First-principles data

r2SCAN+U predicts that Li2MgMnBr6 (R3) has a distance between the nearest magnesium and bromine atoms of 2.66 Å, a distance between the nearest lithium and bromine atoms of 2.67 Å and a distance between the nearest manganese and bromine atoms of 2.67 Å.
DFT (r2SCAN) gives Ba2Pt4AuIn3 (P-4m2) a D(EF) of 0.45 per eV per atom.
DFT (r2SCAN) predicts that strontium calcium niobium oxide (Sr2CaNbO6) (C2/m) has an E_form of -2.96 eV/atom.
DFT (r2SCAN) predicts that lanthanum yttrium lead carbide (La2Y2Pb2C) (I4/mmm) has a distance between the nearest yttrium and carbon atoms of 2.45 Å, a distance between the nearest lanthanum and carbon atoms of 2.70 Å and a distance between the nearest yttrium and lead atoms of 3.35 Å.
DFT (r2SCAN) gives K2LiInF6 (Fm-3m) a calculated Eg^dir of 6.54 eV.
hybrid DFT (HSE06) gives AgCuS2O8 (C2/m) a calculated energy gap of 0.29 eV.
r2SCAN shifted to the HSE06 gap+SOC predicts that rubidium sodium thallium iodide (RbNa2TlI4) (P2/m) has a refractive index at 589 nm in a direction 4° from the a axis of 2.04, a refractive index along the b axis at 589 nm of 2.04 and a refractive index (589 nm, nearly ⊥ ab plane) of 2.11.
r2SCAN+rVV10 gives thorium tin iodide (ThSnI6) (P-31c) an ab-plane hole mass of 0.49 mₑ and an effective mass of holes in the c direction of 0.43 mₑ.
r2SCAN+rVV10 gives AuKPSe2S (C2/m) an electron effective mass for density of states calculations of 0.66 mₑ, a CB effective density of states at 300 K of 1.3e+19 cm^-3, a ΔE to next CB of 0.54 eV, an effective hole mass of 0.82 mₑ, a density of states effective mass of holes of 1.6 mₑ and a Nv at 300 K of 5e+19 cm^-3.
DFT (r2SCAN) predicts that intermetallic Sr2Ca4La (P3m1) has a net magnetic moment μ of 0.00 Bohr magnetons per atom.
r2SCAN+U predicts that Li2Cr3P4O14 (P-1) has an energy above the convex hull of 58 meV/atom and a density of 3.29 g/cm^3.
DFT (r2SCAN) predicts that RhBaAsO6 (P312) has an ab-plane hole mass of 5.6 mₑ and an effective mass of holes in the c direction of 6.5 mₑ.
DFT (r2SCAN) gives ordered AuIn0.5Ga1.5 (P-4m2) an E_form of -0.22 eV/atom.
DFT (r2SCAN) predicts that intermetallic MgPd4Sn5 (C2/m) has a Vzz(Mg) of 2.21 ×10²¹ V/m², a ηQ(Mg) of 0.08, a modulus of the magnesium nuclear quadrupole coupling e²Qq/h of 10.6 MHz and a position of the highest-frequency peak in the magnesium NQR spectrum of 3.18 MHz.
DFT (r2SCAN) gives scandium aluminum boride (Sc2AlB2) (Cmmm) (remark: metallic, and in good metals electrons carry most of the heat) a Pugh's ratio B/G of 1.08, a longitudinal acoustic velocity of 9.17 km/s, a shear sound velocity of 5.90 km/s, an average speed of sound of 6.48 km/s, a θD of 811 K and a lower limit of lattice thermal conductivity of 2.1 W/m-K.
DFT (r2SCAN) gives HoAl3 (Pm-3m) a D(EF) of 0.27 per eV per atom.
hybrid DFT (HSE06) gives BaSbSe2F (P4/nmm) a calculated energy gap of 0.31 eV.
DFT (r2SCAN) predicts that Zn2Ir2CoMnTa2 (P-4m2) has an elastic modulus c11 of 345 GPa, an elastic modulus c12 of 88.6 GPa, an elastic modulus c13 of 187 GPa, an elastic modulus c33 of 228 GPa, an elastic modulus c44 of 130 GPa and an elastic modulus c66 of 34.7 GPa.
DFT (r2SCAN) gives C14 Mn2Ti a net magnetic moment μ of 0.00 Bohr magnetons per atom.
r2SCAN+rVV10 predicts that C14H15NO5 (P-1) has a number of 2p electrons per nitrogen atom in filled states of 3.6 and a VBM-referenced center of mass of the occupied N 2p partial DOS of -6.27 eV.
r2SCAN+rVV10 predicts that nickel vanadium sulfide (NiV2S6) (C2/m) has a volume-specific absorption cross-section σ_abs/V of a small sphere in H₂O (400–700 nm) of 10 μm²/μm³ and a volume-specific absorption cross-section σ_abs/V of a small sphere in H₂O (700–1350 nm) of 4.1 μm²/μm³.
DFT (r2SCAN) gives SrAu4Al4 (I4/m) a L* (CIELAB colour) of 81, a color coordinate a* of 0.00, a b* of 1 and a CIELAB chroma of 1.
r2SCAN+U+rVV10 gives zinc manganese indium bromide (ZnMnIn2Br6) (P1) a calculated energy gap of 3.51 eV.
DFT (r2SCAN) predicts that intermetallic Ag14InBi (P4/mmm) has a closest Ag–Ag contact distance of 2.86 Å, a distance between the nearest silver and indium atoms of 2.98 Å and a distance between the nearest silver and bismuth atoms of 3.00 Å.
DFT (r2SCAN) predicts that intermetallic FeAl2 (Fddd) has an elastic modulus c11 of 276 GPa, an elastic modulus c12 of 20.6 GPa, an elastic modulus c13 of 68.7 GPa, an elastic modulus c22 of 278 GPa, an elastic modulus c23 of 19.1 GPa and an elastic modulus c33 of 307 GPa.
hybrid DFT (HSE06) gives lanthanum zinc titanium oxide (La2ZnTi3O10) (I-4m2) a calculated energy gap of 3.67 eV.
r2SCAN+U+rVV10 predicts that Tl2Ni(H2P2O7)2·2H2O (P-1) has an electron effective mass along a direction 21° from [01−1] of 4.0 mₑ, an electron effective mass along a direction 21° from [111] of 4.7 mₑ and an electron effective mass along a direction 18° from [1−1−1] of 6.6 mₑ.
DFT (r2SCAN) predicts that Cu2Zn (Cmcm) (remark: metallic, and in good metals electrons carry most of the heat) has a Pugh's ratio B/G of 2.97, a longitudinal acoustic velocity of 4.86 km/s, a shear sound velocity of 2.34 km/s, an average speed of sound of 2.63 km/s, a θD of 342 K and a lower limit of lattice thermal conductivity of 1.0 W/m-K.
Experimentally, CaF2 (Fm-3m) has a smallest direct gap of 12.1 eV (far-UV reflectance). Experimentally, CaF2 (fluorite, Fm-3m) has a band gap of 12.0 eV. hybrid DFT (HSE06) predicts that CaF2 (calcium fluoride) (P-62m) has a calculated Eg^dir of 9.37 eV and a calculated band-gap energy (incl. SOC) of 9.35 eV.
hybrid DFT (HSE06) gives RbNd2CuS4 (Cmcm) (remark: 4f levels left out) a calculated Eg^dir of 1.90 eV.
DFT (r2SCAN) gives strontium platinum aluminum phosphide (Sr2Pt6AlP) (R-3m) a Vzz(Sr) of -2.41 ×10²¹ V/m², a ηQ(Sr) of 0.00, a modulus of the strontium nuclear quadrupole coupling e²Qq/h of 17.7 MHz, a position of the highest-frequency peak in the strontium NQR spectrum of 2.96 MHz, a Vzz(Al) of -4.58 ×10²¹ V/m² and a ηQ(Al) of 0.00.
DFT (r2SCAN) gives YRh2Si (P63/mmc) a D(EF) of 0.34 per eV per atom.